GGA-PBE predicts that InTiCN [R3m] has a lattice constant a of 3.215 Å, a lattice constant c of 15.75 Å, a density of 6.668 g/cm³ and a mean distance to the nearest neighbour of 2.221 Å.

SCAN predicts that CsCl-type CoSi [Pm-3m] has a density of states within about 0.2 eV of the Fermi level of 0.321 states/eV per atom, a spin polarisation near the Fermi level of -43.11 % and a largest spin moment on one atom of 0.933 μB.

GFN1-xTB (tight binding) predicts that wurtzite InN has an elastic constant C44 of 22.82 GPa, a Poisson's ratio (Hill average) of 0.335, a Vickers hardness (empirical estimate) of 4.307 GPa, a longitudinal speed of sound in a polycrystal of 4.325 km/s, a transverse speed of sound in a polycrystal of 2.155 km/s and an elastic Debye temperature of 277.7 K. In the lab, InN (P63mc) shows a Vickers hardness of 11.2 GPa and a Debye temperature of 660 K (298 K). In the lab, InN (P63mc) shows a C44 of 55 GPa (film, grazing-incidence inelastic x-ray scattering).

GGA-PBE predicts that ordered In<sub>0.5</sub>Ga<sub>0.5</sub>P [Pmn2<sub>1</sub>, orthorhombic] (remark: without LO-TO splitting) has a highest zone-center phonon of 351 cm-1. When In0.5Ga0.5P (alloy, F-43m) is measured, the highest zone-centre phonon is 372 cm⁻¹ (infrared transmission).

PET-OMat-S (machine-learned potential) gives RuCo<sub>5</sub> [C2/m, monoclinic] (biaxially strained by -2% in the (100) plane) an energy relative to the unstrained cell of 11.82 meV/atom and a mean in-plane stress, positive in tension of -8.455 GPa.

LDA predicts that AuInO2 [R-3m] has a density of states within about 0.2 eV of the Fermi level of 0.177 states/eV per atom, a mean Fermi velocity of 1.922 10⁵ m/s, a shear modulus (Hill average) of 32.18 GPa, a Young's modulus (Hill average) of 90.04 GPa, an elastic constant C11 of 186.8 GPa and an elastic constant C12 of 91.24 GPa.

GGA-PBEsol predicts that Ag<sub>2</sub>Ni<sub>3</sub>Sn<sub>2</sub> [C2/m, monoclinic] (biaxially strained by -1.2% in the (001) plane) has a density of states within about 0.2 eV of the Fermi level of 0.599 states/eV per atom, an energy relative to the unstrained cell of 1.712 meV/atom and a mean in-plane stress, positive in tension of -1.229 GPa.

vdW-DF-C09 predicts that MgCl<sub>2</sub> [Pnnm, orthorhombic] has a volume of 21 Å³/atom. As measured, MgCl2 (P-3m1) has a volume of 22.68 Å³/atom (diffraction).

GGA-PBEsol predicts that skutterudite FeSb<sub>3</sub> (strained +4.5% in shear between [110] and [001]) (remark: doubtful) has a density of states within about 0.4 eV of the Fermi level of 0.743 states/eV per atom and a spin polarisation near the Fermi level of -58.00 %.

GGA-PBE gives BaTi<sub>2</sub>SnS<sub>6</sub> [P4/mmm, tetragonal] (keeping the PbTi<sub>2</sub>SnS<sub>6</sub> lattice) (remark: doubtful) a density of states within about 0.2 eV of the Fermi level of 0.247 states/eV per atom.

GGA-PBE gives erbium iron carbide (ErFe4C) [P6/mmm] a lattice constant a of 5.040 Å and a lattice constant c of 6.757 Å.

GGA-PBE gives Ge3Se2O4 [C2] a formation energy of -1.0 eV/atom.

GFN1-xTB (tight binding) gives B<sub>8</sub>N<sub>7</sub>P [Pm, monoclinic] (under uniaxial strain of -1.6% in the [010] direction) a theoretical smallest direct gap of 3.798 eV.

GGA-PBE predicts that hematite (Fe<sub>2</sub>O<sub>3</sub>) (biaxially strained by +1.5% in the (0001) plane) (remark: doubtful: the run may have ended in a false, metastable or unconverged electronic or spin state) has an electron effective mass of 3.03 m_e.

revTPSS predicts that Pb<sub>2</sub>ZrSnO<sub>6</sub> [R3m, rhombohedral] has a volume of 14 Å³/atom.

GGA-PBEsol predicts that spinel Hf<sub>3</sub>N<sub>4</sub> has a density of 10.71 g/cm³, a mean distance to the nearest neighbour of 2.108 Å, a lattice constant a of 9.021 Å and a mean distance from the Hf site to its first shell of neighbours of 2.159 Å. As measured, Hf3N4 (cubic (c-Hf3N4), I-43d) has a density of 13.06 g/cm³.